crystal; space group; system; method; remark; result; measured
Na4AgAu3Te2Se2; Fmm2; -; DFT-PBEsol; -; volume 22.8 Å³ per atom; -
omega-phase titanium(11-20) slab; -; 4.5 Å film; DFT-PBEsol; -; distance between the film's outermost nuclei 2.357 Å; -
In2Te5 (diindium pentatelluride); Cmc21; -; PET-MAD-S 1.6+D3(BJ) (machine-learned potential); -; bulk modulus 19 GPa; -
BN (boron nitride); P-6m2; 2D sheet, 2 layers; DFT (LDA); -; mean electron effective mass 0.50 electron masses; -
Cu (copper); -; (001) slab, 7.2 Å film; EAM (force field); -; surface energy 1.34 J/m²; Cu (fcc, Fm-3m): mean surface energy = 1.7 J/m²
collapsed tetragonal calcium iron arsenide(101) slab; -; 11.0 Å film; SevenNet-l3i5 (machine-learned potential); -; surface energy 0.88 J/m²; -
wurtzite AlN; P63mc; neutral N interstitial, 36-atom cell; DFT-PBEsol; -; "calculated widest gap near the Fermi level 1.943 eV; calculated gap between filled and empty levels 0.156 eV"; undoped AlN (wurtzite, P63mc): band gap = 6.2 eV (300 K, direct)
Ga2ScInO6; R3; -; revPBE; doubtful; hole mass (harmonic mean over directions) 1.990 m_e; -
MgSn2Br6; P-31m; -; DFT (LDA); -; volume 29.4 Å³ per atom; -
YCl; R-3m; -; r2SCAN+rVV10; -; "density of states within about 0.2 eV of the Fermi level 1.807 states/eV per atom; mean Fermi velocity 0.964 10⁵ m/s"; -
Ga3AsN2; Cmc21; -; DFT-r2SCAN; -; energy of mixing from GaN and GaAs in the P63mc structure 181.3 meV/atom; -
NiAgIn4; I422; -; MACE-MPA-0 (machine-learned potential); -; "shear modulus (Hill average) 16.22 GPa; Young's modulus (Hill average) 44.58 GPa; elastic constant C11 90.81 GPa; elastic constant C12 51.93 GPa; elastic constant C13 41.65 GPa; elastic constant C33 81.36 GPa"; -
h-ScN; P63/mmc; -; DFT (LDA); -; volume 12.8 Å³ per atom; ScN (Fm-3m): volume = 11.46 Å³/atom (diffraction)
CdCl2 (cadmium dichloride); R-3m; -; PBE+D3(BJ); -; volume 25.0 Å³ per atom; volume = 24.94 Å³/atom (diffraction)
ordered Sn0.2Si0.8C; Cm; -; GFN1-xTB (tight binding); -; "calculated widest gap near the Fermi level 1.839 eV; calculated gap between filled and empty levels 1.839 eV"; -
FeCo; -; (110) slab, about 8 Å thick; DFT-PBEsol; -; "lattice constant a 2.799 Å; lattice constant b 3.958 Å; mean distance to the nearest neighbour 2.380 Å; height between the outermost atoms 5.989 Å"; -
SnGe2SeTe2; Cm; neutral Te vacancy defect (site 2 of 2), 24-atom cell, from the pure elements; DFT-PBEsol; -; formation energy 2.00 eV; -
Ni3Te2(010) slab; P21/m; 3.7 Å film; SevenNet-l3i5 (machine-learned potential); -; surface energy 0.57 J/m²; -
BSb (boron antimonide); Fmm2; 2D sheet, 1 layer; DFT-HSE06; -; ionization potential 4.74 eV; -
Ca2Mg2OF6; Pmmn; -; DFT-PBE; doubtful: it includes the strain energy of another functional's geometry; energy of mixing from Mg4OF6 and Ca4OF6 in the P42/nmc structure 33.63 meV/atom; -
Hf2ZrCN2; I4/mmm; -; DFT-PBEsol; doubtful: it includes the strain energy of another functional's geometry; formation energy -1.82 eV per atom; -
TlBPAs; R3m; -; DFT-PBEsol; -; density of states within about 0.4 eV of the Fermi level 0.173 states/eV per atom; -
PdNiSi2; -; (010) slab, about 11 Å thick (on the ordered crystal's own axes), with Sn for the outermost Si; DFT-PBEsol; -; work function 4.51 eV; -
Ti2ZrCN2; I4mm; (110) surface, 8.7 Å film; DFT-r2SCAN; -; work function 2.76 eV; -
γ-molybdenum monocarbide; P-6m2; -; DFT-PBEsol; -; "density of states within about 0.2 eV of the Fermi level 0.218 states/eV per atom; mean Fermi velocity 5.552 10⁵ m/s"; -
alpha-HGaO2(010) slab; Pnma; 7.4 Å film; DFT-PBE; doubtful: it includes the strain energy of another functional's geometry; surface energy 1.33 J/m²; -
α-plumbous oxide; -; -; rev-vdW-DF2; -; volume 20.5 Å³ per atom; volume = 19.83 Å³/atom (295 K, diffraction)
ordered InSb0.5As0.5; P-4m2; neutral antisite As on the In sublattice (next to 4 As), 32-atom cell; DFT-PBE; -; "mean outward shift of the defect site's first shell of neighbours -0.048 Å; largest shift of a host atom 0.052 Å"; -
Rh2CoNi2Al5(100) slab; C2/m; 11.7 Å film; PET-OMat-S (machine-learned potential); -; surface energy 1.76 J/m²; -
WTiMoS6; P3m1; -; rev-vdW-DF2; -; "density of states within about 0.4 eV of the Fermi level 0.198 states/eV per atom; shear modulus (Hill average) 37.24 GPa; Young's modulus (Hill average) 92.54 GPa; elastic constant C11 212.8 GPa; elastic constant C12 63.23 GPa; elastic constant C13 15.01 GPa"; -
AlInGa4Se6; -; 2D sheet; DFT-PBE; doubtful; ionization potential 5.80 eV; -
Zn2GeSiN4; Pc; -; DFT-PBE; -; mean electron effective mass 0.25 electron masses; -